First-principles data

hexagonal CuCNS (P6₃mc, no. 186)
functional: GGA-PBEsol
volume: 16.6 A^3/atom
lab value: CuCNS (Pbca): volume 16.53 Å³/atom (diffraction)

orthorhombic Hf₃CO₂ (Immm, no. 71)
functional: r²SCAN
enthalpy of formation: -2.02 eV/atom

triclinic H₃S₂ (P1, no. 1), under 1.5 GPa
functional: HSE06+D3
longest S bond length in the first coordination shell: 1.352 Å
relative change in volume ΔV/V0: -16.05 %

monoclinic Sr₂PN (Cm, no. 8)
functional: r²SCAN
remark: doubtful: the cell and its end members may not have kept one structure
ΔE_mix vs. C2/m SrN and C2/m SrP: 105.8 meV/atom

hexagonal Ta₄Co₃ (P6/mmm, no. 191)
functional: GGA-PBEsol
N(E) within ~0.2 eV of EF: 0.925 states/eV per atom
G_VRH: 131.8 GPa
modulus of elasticity (Hill average): 335.6 GPa
second-order elastic constant C11: 465.8 GPa
second-order elastic constant C12: 146.4 GPa
second-order elastic constant C13: 124.4 GPa

monoclinic Rb₂PdAsP (P2₁/m, no. 11)
functional: r²SCAN
remark: doubtful
mean electronic dielectric constant ε∞: 6.584
long-wavelength index of refraction (isotropic average): 2.566

monoclinic PbMgCd₂Zn₂Se₆ (Cm, no. 8)
functional: r²SCAN
remark: doubtful: the cell and its end members may not have kept one structure
ΔE_mix vs. Cm PbCd₃Zn₂Se₆ and Cm PbMg₃Zn₂Se₆: -2.002 meV/atom

hexagonal SrAg₅ (P6/mmm, no. 191), under biaxial strain of -1.5% in the (112̄0) plane
functional: HSE
remark: without LO-TO splitting
highest Γ-point phonon frequency: 179 1/cm

orthorhombic Ca₂CuO₃ (Immm, no. 71), uniaxially strained by +1.5% along [001]
functional: r²SCAN
longest O bond length in the first coordination shell: 1.961 Å
avg. transverse strain εT: -0.430 %

SnC (P42/mnm), +1% uniaxial strain along [001]
functional: r2SCANh
computed E_gap: 1.72 eV

trigonal TiVRuC (P3̄m1, no. 164)
functional: r²SCAN
enthalpy of formation: -0.57 eV/atom

tetragonal ordered Si₀.₁Ge₀.₉ (I4̄m2, no. 119), uniaxially strained by +0.8% along [110]
functional: r²SCAN
volume: 22.6 A^3/atom

orthorhombic LaAlTa₂O₈ (Imm2, no. 44)
functional: PET-OMat-S (machine-learned potential)
remark: without LO-TO splitting
highest Γ-point phonon frequency: 831 1/cm

rhombohedral ZnAlSbS (R3m, no. 160)
functional: r²SCAN
κl,avg (300 K): 4.798 W m-1 K-1
κL perpendicular to c at 300 K: 4.376 W m-1 K-1
phonon thermal conductivity along the c-axis at 300 K: 5.643 W m-1 K-1
Tr(κL)/3 at 300 K with zero isotopic mass variance: 4.848 W m-1 K-1

Pt2B (P63/mmc), +0.75% biaxial strain in the (0001) plane
functional: r2SCAN+SOC
N(E) within ~0.2 eV of EF: 0.539 states/eV per atom
elastic strain energy: 1.494 meV/atom
direction-averaged in-plane stress σip (positive for tension): 2.497 GPa

orthorhombic Ca₂ZnNi₂ (Immm, no. 71)
functional: GGA-PBEsol
remark: without LO-TO splitting
highest Γ-point phonon frequency: 222 1/cm

wurtzite BP, uniaxially strained by -1.2% along [0001]
functional: SOGGA11
remark: without LO-TO splitting
highest Γ-point phonon frequency: 810 1/cm
lab value: unstrained BP (zinc blende, F-43m): highest zone-centre phonon 794 cm⁻¹ (300 K, Raman scattering)

KLi2Sb (R-3m)
functional: GGA-PBEsol
crystal density: 2.671 g/cc
mean nearest-neighbour distance: 2.879 Å
a-axis length: 4.723 Å
lattice constant c: 16.87 Å
mean distance d_avg of the 6 nearest atoms from the Sb site: 2.760 Å

cubic PtNiSi (F4̄3m, no. 216)
functional: GGA-PBEsol
second-order elastic constant C44: 61.93 GPa
Poisson's ratio (Hill): 0.397
polycrystalline longitudinal sound velocity: 4.896 km/s
transverse wave speed cT in a polycrystalline solid: 2.023 km/s
elastic Debye temperature θD: 284.9 K

trigonal SnPb₅Se₆ (P3̄1m, no. 162)
functional: optPBE-vdW
volume: 30.5 A^3/atom

monoclinic BiSbSe₂Te (P2₁/m, no. 11), under 1 GPa
functional: r2SCAN+D3(BJ)
softest optical mode frequency at q = 0 (negative if unstable): 39.95 1/cm

cubic double perovskite Sr₂AlNbO₆, ε_biax = +1% in the (110) plane, all other strains zero
functional: HLE17
computed minimum vertical band gap: 3.117 eV

orthorhombic TiRhPdCu (Pmmm, no. 47), using the ZrRhPdCu cell parameters
functional: HSE
computed E_gap: 0.00 eV

4H-Ag (P63/mmc)
functional: PET-OMAD-S (machine-learned potential)
softest optical mode frequency at q = 0 (negative if unstable): 59.03 1/cm

Ge5S2Te3 (Cm)
functional: TPSS
electron effective mass: 0.21 m0

CuAu-ordered CuInS₂
functional: GGA-PBEsol
enthalpy of formation: -0.51 eV/atom
lab value: CuInS2 (I-42d): formation enthalpy -221.7 kJ/mol

orthorhombic In₂Ga₄AlP₇ (Imm2, no. 44), +2% strain along [100], no Poisson relaxation
functional: r2SCAN+D3(BJ)-ATM
computed minimum vertical band gap: 1.479 eV

rhombohedral Ba₃Ta₂O₈ (R3̄m, no. 166)
functional: HSE
a-axis length: 6.117 Å
lattice constant c: 21.19 Å
crystal density: 6.541 g/cc
mean nearest-neighbour distance: 2.025 Å

monoclinic ordered Sn₀.₇₅Ge₀.₂₅Se (Pm, no. 6)
functional: r2SCAN+rVV10
a-axis length: 4.574 Å
unit-cell edge length b: 4.042 Å
lattice constant c: 11.42 Å
crystal density: 5.857 g/cc
mean nearest-neighbour distance: 2.678 Å
β (conventional cell): 90.15 °

Cu3Al (P4/mmm)
functional: WC+SOC
computed E_gap: 0.00 eV

hexagonal Ca₃BAsO₃ (P6₃/mmc, no. 194)
functional: HSE
computed minimum vertical band gap: 3.051 eV

tetragonal WPt (P4/nmm, no. 129)
functional: PET-OMAD-S (machine-learned potential)
volume: 15.3 A^3/atom